First-principles data

Within r2SCAN, a (0001) slab of Sc3Fe7B2 in R-3m is found to have a F adsorption energy (r2SCAN) of -2.59 eV.
A (021) slab of Hf3S in Cmcm was studied in r2SCAN, where its E_surf equals 1.8 J/m².
Sc3AlB4 in Pmmm was studied in r2SCAN, where its V/N equals 12 A^3/atom.
Within r²SCAN+rVV10, Sb2Se2S in R-3m is found to have a calculated E_g^dir of 0.12 eV. In the lab, Sb2Se2S (alloy, Pnma) shows a band gap of 1.25 eV (nanostructure, optical absorption).
Within HSE06, Li2ZnGeO4 in Pc is found to have a Heyd–Scuseria–Ernzerhof (HSE06) bulk modulus B of 88 GPa, a modulus of rigidity from HSE06 of 47 GPa and a Young's modulus E from the HSE06 hybrid functional of 120 GPa.
Ba24Nb15O60(AsO4) in R3m (non-spin-polarized) was studied in r2SCAN, where its calculated band gap equals 5.3 eV.
Mg4Rh5In in P4/mmm was studied in r2SCAN, where its E_f equals -0.5 eV atom⁻¹.
Within r2SCAN, HfO2 in P42/nmc is found to have a calculated band gap of 5.3 eV. Experimentally, HfO2 (phase not stated) has a band gap of 5.6 eV.
Within HSE06, lanthanum orthoantimonate (LaSbO4) in P21/c is found to have a calculated E_g^dir of 4.96 eV.
Within r²SCAN+U, a (001) slab of Y5W2O12 in C2/m (remark: may be polar) is found to have an E_surf of 1.4 J/m².
Cu2ZnSiTe3S in Cm was studied in r²SCAN+rVV10, where its bulk modulus B equals 66 GPa.
A (011) slab of ScNi6Zn6 in Immm (non-spin-polarized) was studied in r2SCAN, where its work function Φ equals 4.4 eV.